Computed values

r²SCAN gives GaIn4AsP4 (No. 160) a hole eff. mass (directional harmonic avg.) of 0.152 mₑ.
PET-OMat-S (machine-learned potential) predicts that Fe3Pt (No. 71) has a K_0 of 161 GPa.
HSE03 gives LaCo2As2 (No. 139) a net magnetic moment μ of 0.46 Bohr magnetons per atom. Measurements on it find a saturation moment per atom of 0.2 μB (single crystal, 2 K, magnetization against field).
HSE06 predicts that GeSiO4 (F-43m) has a V/N of 18.7 Å³ per atom.
SevenNet-0+D3(BJ) (machine-learned potential) predicts that GeSi5N8 (F-43m) has a V/N of 8.6 Å³ per atom.
LDA predicts that C18H10Cl2 (No. 2) (at 4 gigapascals) has a hole eff. mass (directional harmonic avg.) of 1.942 mₑ.
OFR2 predicts that Ni3CuInBi (P-6m2) has a DOS within ~0.2 eV of E_F of 0.494 states/eV per atom.
HSE06 gives Zn3STe2 (No. 21) a V/N of 23.3 Å³ per atom.
r²SCAN gives RbUO3Cl (P21/m) (remark: without LO-TO splitting) a maximum zone-center phonon frequency (no LO-TO splitting) of 840 cm-1.
PBEsol gives In2AlSb3 (No. 139) (+1.5% uniaxial deformation along [110]) a calculated electronic band gap of 0.00 eV.
PET-MAD-S 1.6 (machine-learned potential) gives Ga2SeSTe (No. 9) (+1.5% shear, axes [010] and [001]) a strain energy per atom of 0.457 meV atom⁻¹ and a σ_shear of 0.343 GPa.
PBEsol predicts that RhAgPtNiAl4 (Pmmm) has a theoretical density of 8.650 g/cm3, a mean nearest-neighbour (NN) spacing of 2.577 Å, a unit-cell edge length a of 2.925 Å, a b-axis length of 5.944 Å, a cell length c of 6.320 Å and a mean distance between the rhodium site and the 8 closest atoms of 2.543 Å.
PET-OMat-S (machine-learned potential) gives Mn3NiAl4 (Fmmm) a K_0 of 117 GPa.
TASK gives Al7Sb5As2 (No. 160) (+2% equibiaxial strain in (0001), other strain components zero) a CBM effective mass of 0.24 mₑ.
WC gives TiRh7 (No. 225) (+2% equibiaxial strain in (110), other strain components zero) (remark: doubtful: the k-mesh, or the interpolation on it, may be too coarse) a DOS within ~0.2 eV of E_F of 0.966 states/eV per atom.
HISS predicts that MnNiZn2 (No. 139) (at 3 gigapascals) (remark: doubtful: it relaxed to a cell whose proportions differ from the given one's by over 8%) has a calculated electronic band gap of 0.00 eV.
r²SCAN gives Al2Sn2O7 (No. 15) (remark: doubtful) a hole eff. mass (directional harmonic avg.) of 1.731 mₑ.
CAM-B3LYP gives Sn2Cd2S3Se (No. 25) (cell parameters taken from Pb2Cd2S3Se) a calculated electronic band gap of 3.66 eV.
HSE06@PBE predicts that ordered Hg0.5Mg0.5Te (No. 160) has a calculated electronic band gap of 0.95 eV.
PET-OMat-S (machine-learned potential) predicts that BaLaFeSnO6 (No. 7) (remark: not the ground state; without LO-TO splitting) has a maximum zone-center phonon frequency (no LO-TO splitting) of 654 cm-1.
WC predicts that MgZrPdIn (No. 216) has a V/N of 18.9 Å³ per atom.
N12 gives Pb3Cd2S5 (No. 12) a calculated electronic band gap of 1.05 eV.
LDA predicts that VAu3 (Pm-3m) has a K_0 of 180 GPa.
PBEsol gives Co3CuN (Pm-3m) a V/N of 10.0 Å³ per atom.
HISS+SOC gives Ti3S (No. 182) a calculated electronic band gap of 0.00 eV. Measurements on Ti3S (phase not stated) find a band gap of 0 eV (metallic, no gap).
WC predicts that Nb5Mo (No. 164) has a DOS within ~0.2 eV of E_F of 1.255 states/eV per atom.
r²SCAN predicts that Ti3MnPd4 (P4/mmm) (-2.4% biaxial strain in the (001) plane) has a perpendicular strain ε_⊥ along the (001) normal of 3.698 %.
MEAM (force field) gives MnCoFe2 (P4/mmm) (-0.75% uniaxial strain along [001]) a V/N of 11.8 Å³ per atom.
r²SCAN gives Cs2Rb2TeSe (No. 39) an energy relative to the Imma ordering of -0.200 meV atom⁻¹.
PBEsol predicts that Hg2SnSiP4 (No. 82) has a K_0 of 74 GPa.
LDA gives CoSnO3 (No. 148) (-3% [0001] uniaxial strain, lateral dimensions fixed) a net magnetic moment μ of 0.60 Bohr magnetons per atom.
r²SCAN+D3(BJ) gives C18H14N2S4 (No. 14) ((100)-plane biaxial strain: +1%) a V/N of 11.1 Å³ per atom. In experiments on unstrained C18H14N2S4 (P21/c), the volume is 11.28 Å³/atom (295 K, diffraction).